Compound, Space group, System, Theory, Remark, Calculated minimum direct band gap [eV], experiment
lead tin selenide (Pb4SnSe5), "I4/mmm, No. 139", -, r2SCAN, doubtful: the gap is so narrow that the bands may be crossed or inverted, 0.136, -
MgAu2SiS4, "Pmn21, No. 31", "sheet, number of layers: 1", PBE+D3(BJ), -, 1.892, -
ordered Sn0.5Ge0.5O2, "P21212, No. 18", "(010)-oriented surface, film 5.1 angstroms in thickness", PBE+D3(BJ), -, 0.745, -
CuInO2 (copper indium oxide), "R3m, No. 160", "(11-20)-oriented surface, film 6.9 angstroms in thickness", r2SCAN, doubtful: the gap is so narrow that the bands may be crossed or inverted, 0.055, -
ZrS2 (zirconium disulfide), "P21/c, No. 14", -, PBE, -, 0.920, -
LiBC (lithium borocarbide), "P63/mmc, No. 194", "(11-20)-oriented surface, film 8.2 angstroms in thickness", r2SCAN, -, 1.479, -
ordered AlSe0.5S0.5, "R3m, No. 160", "sheet, 4L", PBEsol+D3, -, 2.079, -
wurtzite InN, P63mc, "(11-20) surface, 7.1 Å film", r2SCAN, -, 0.803, "bulk InN (wurtzite, P63mc): band gap = 0.67 eV (300 K)"
MgSnN2 (magnesium tin nitride), "R3m, No. 160", "(11-20)-oriented surface, film 5.1 angstroms in thickness", PBEsol, doubtful: the gap is so narrow that the bands may be crossed or inverted, 0.249, "bulk MgSnN2 (alloy, Fm-3m): band gap = 2.3 eV"
N-melilite (Y2Si3N4O3), -, "(100)-oriented surface, film 3.8 angstroms in thickness", PBEsol, -, 2.637, -
rhombohedral Bi2Se3, R-3m, "sheet, 2 layers", LDA, -, 0.434, "Bi2Se3 (tetradymite-type, 6 quintuple layers, R-3m): optical gap = 0.5 eV (few layers, film, 6 layers, optical absorption)"
ordered Hf0.75Zr0.25Se2, "C2/m, No. 12", "sheet, number of layers: 1", LDA, -, 0.497, -
ZrO2 (zirconia), "P42/nmc, No. 137", -, PBE, -, 4.085, "ZrO2 (tetragonal, P42/nmc): smallest direct gap = 5.87 eV (film, nanostructure, 5 nm layers in Al2O3 nanolaminate, Al2O3 absorption subtracted, optical transmission and reflection)"
Cs2HfS3, P21/m, "(010) surface, 7.7 Å film", HSE06@PBE, -, 3.683, -
6H-zinc sulfide, "P63mc, No. 186", "(10-10)-oriented surface, film 7.8 angstroms in thickness", LDA, -, 0.832, "bulk ZnS (6H, P63mc): band gap = 3.84 eV"
In2CTe, R3m, "(11-20) surface, 5.9 Å film", PBEsol, -, 0.407, -
sodium tin nitride (NaSnN), "P63mc, No. 186", "(11-20)-oriented surface, film 8.3 angstroms in thickness", vdW-DF-C09, -, 0.648, -
GeSb2Te4 (GST124), "R3m, No. 160", "sheet, number of layers: 1", PBE, -, 0.546, -
gallium aluminum oxide (GaAlO3), "R3m, No. 160", "sheet, number of layers: 1", PBE0@PBE, -, 4.604, "GaAlO3 (alloy, R-3c): band gap = 6.45 eV (film, XPS energy-loss onset)"
MoSeTe, "P63mc, No. 186", "sheet, 2L", PBE0@PBE, -, 2.120, -
ZrSiC2, "R3m, No. 160", "(11-20)-oriented surface, film 9.9 angstroms in thickness", PBE+rVV10L, -, 0.897, -
InCl (indium(I) chloride), "Cmcm, No. 63", -, HSE06@PBE, -, 1.800, -
CdZn2SeTe2, P3m1, -, WC, doubtful: the gap is so narrow that the bands may be crossed or inverted, 0.119, -
ZnTa2O6 (zinc tantalate), "C2, No. 5", "(001)-oriented surface, film 5.8 angstroms in thickness", HSE06@PBE, -, 5.737, bulk ZnTa2O6 (Pbcn): band gap = 4.36 eV
InNbO4, P2/c, "(001) surface, 7.7 Å film", r2SCAN, -, 3.131, -
InAlP2, Pmc21, "(110) surface, 10.4 Å film", HSE03, -, 2.102, "In0.5Al0.5P (zincblende random alloy, F-43m): smallest direct gap = 2.6 eV (film, low-temperature optical absorption)"
GeSnSSe, "R3m, No. 160", "(11-20)-oriented surface, film 8.0 angstroms in thickness", PBEsol, -, 0.827, -
Pb3STe2, I4/mmm, "(100) surface, 11.1 Å film", PW91, doubtful: the gap is so narrow that the bands may be crossed or inverted, 0.318, -
rock-salt PbTe, Fm-3m, "(001) surface, 12.9 Å film", r2SCAN, -, 1.316, "bulk PbTe (rocksalt, Fm-3m): smallest direct gap = 0.32 eV (300 K)"
ordered In0.2Ga0.8As, "Imm2, No. 44", "(100)-oriented surface, film 8.3 angstroms in thickness", HSEsol, -, 1.671, "In0.2Ga0.8As (alloy, F-43m): band gap = 1.13 eV (film, 300 K, direct; epitaxial single crystal on (100) GaAs, n = 1e17-1e18 cm-3, electroreflectance)"
Ga2Al3P3As2, "Cm, No. 8", "(010)-oriented surface, film 3.9 angstroms in thickness", PBEsol, -, 2.016, -
Au2O3 (gold(III) oxide), "Fdd2, No. 43", "(010)-oriented surface, film 6.4 angstroms in thickness", HSE06@PBE, -, 1.204, -